Crystal	Symmetry	System	Functional	Remark	Result	experiment
monoclinic GeSi₂N₄	Pm	-	PBE	-	volume 11.3 Å³ per atom	-
trigonal Ag₃Bi₂	P-3m1	-	PET-OMAD-S (machine-learned potential)	without LO-TO splitting	highest zone-center phonon frequency 142 cm⁻¹	-
face-centered cubic gold	-	-	PBE	-	elastic constant C44 29.95 GPa; Poisson's ratio (Hill average) 0.433; longitudinal speed of sound in a polycrystal 3.079 km/s; transverse speed of sound in a polycrystal 1.059 km/s; elastic Debye temperature 137.1 K	C44 = 42.3 GPa (single crystal, 298 K), Poisson's ratio = 0.42 (fcc), longitudinal speed of sound = 3.24 km/s (polycrystal, 295 K), transverse speed of sound = 1200 m/s (293 K, hard-drawn), Debye temperature = 175 K (Bloch-Grüneisen fit to resistivity)
tetragonal zirconium dihydride	-	P = 8 GPa	PBEsol	-	lattice constant a 3.483 Å; lattice constant c 4.189 Å; density 6.096 g/cm³; mean distance to the nearest neighbour 2.032 Å; shortest distance from Zr to its first shell of neighbours 2.032 Å; longest distance from Zr to its first shell of neighbours 2.032 Å	ZrH2 (I4/mmm) at ambient pressure: a = 3.506, c = 4.455 Å (diffraction); ZrH2 (fct, I4/mmm) at ambient pressure: density = 5.61 g/cm³
cubic barium zirconate	Pm-3m	under biaxial strain of -1.5% in the (001) plane	r2SCAN	-	mean electron effective mass 0.50 electron masses	-
tetragonal Pb₂SnTiO₆	P4/mmm	-	PBEsol0	-	calculated smallest direct gap 3.718 eV	-
SiPd	P63/mmc	-	SevenNet-l3i5 (machine-learned potential)	-	volume 16.0 Å³ per atom	SiPd (Pnma): volume = 14.65 Å³/atom (diffraction)
Pb2ZrTiO6	P4/mmm	-	mBJ	doubtful	mean electron effective mass 0.99 electron masses	-
S	C2/m	-	PW91	-	calculated band gap 0.00 eV	S (Fddd): band gap = 2.5 eV
tetragonal Co₂ZnSn	P4/mmm	in the ferromagnetic phase	PBEsol	-	lattice constant a 3.025 Å; lattice constant c 5.669 Å; density 9.665 g/cm³; mean distance to the nearest neighbour 2.550 Å	-
monoclinic SnGe₃Se₄	Pm	-	PBEsol	-	energy relative to the Cm order -0.189 meV/atom	-
InAlO3	C2/m	-	PBE	-	mean electron effective mass 0.24 electron masses	-